Simulation summary

At the HSE06 level, ordered Y2Se0.5Te2.5 in #12 (+1.2% (010) biaxial strain) shows a calculated smallest direct gap of 0.436 eV, an energy relative to the unstrained cell of 2.082 meV/atom and a mean in-plane stress, positive in tension of 0.805 GPa.
According to r2SCAN+D3(BJ), C2H6Cl5TaSe in #36 has a calculated smallest direct gap of 2.510 eV.
At the HSE06 level, BSc3N4 in #44 shows a calculated smallest direct gap of 2.806 eV.
At the PBE0 level, ordered Cd0.25Hg0.75S in #160 (+2.4% strain applied along the [1-100] axis) shows a calculated smallest direct gap of 1.164 eV.
At the SCAN level, LaSc3As4Se4 in #6 shows a calculated smallest direct gap of 0.617 eV.
At the r2SCAN+D3(BJ) level, Sn2Pt3S5Se5 in #156 (remark: doubtful: the gap is so narrow that the bands may be crossed or inverted) shows a calculated smallest direct gap of 0.863 eV.
At the r2SCAN0 level, KAlSiO4 in #82 shows a calculated smallest direct gap of 7.444 eV and a median energy of the optical transitions of 16.16 eV.
According to HSE06@PBE, monoclinic HfO2 in P21/c (-1.5% biaxial strain in the (001) plane) has a calculated smallest direct gap of 5.985 eV. In experiments on unstrained HfO2 (monoclinic, P21/c), the smallest direct gap is 5.61 eV (powder, 300 K, diffuse reflectance).
According to B1WC, S in P21/c (at 2 GPa) has a calculated smallest direct gap of 3.218 eV.
According to r2SCAN, BaAl2Ga2O7 in #176 (external pressure of 4.5 GPa) has a calculated smallest direct gap of 4.939 eV.
At the r2SCAN level, ZnPb2S2Se in #5 shows a calculated smallest direct gap of 1.276 eV.
At the HSE06 level, C5As4 in R3c shows a calculated smallest direct gap of 2.713 eV.
According to B1WC, Cs3KRb2O6 in #44 has a calculated smallest direct gap of 3.327 eV.
According to rev-vdW-DF2, Ta2NbSbO10 in #6 (+3% (010) biaxial strain) has a calculated smallest direct gap of 2.061 eV.
At the r2SCAN+D3(BJ)-ATM level, C8H8O2Te2 in #2 (+1% (001) biaxial strain) shows a calculated smallest direct gap of 0.636 eV.
According to r2SCAN+D3(BJ), ordered In2S2Te0.5Se0.5 in #8 has a calculated smallest direct gap of 0.423 eV.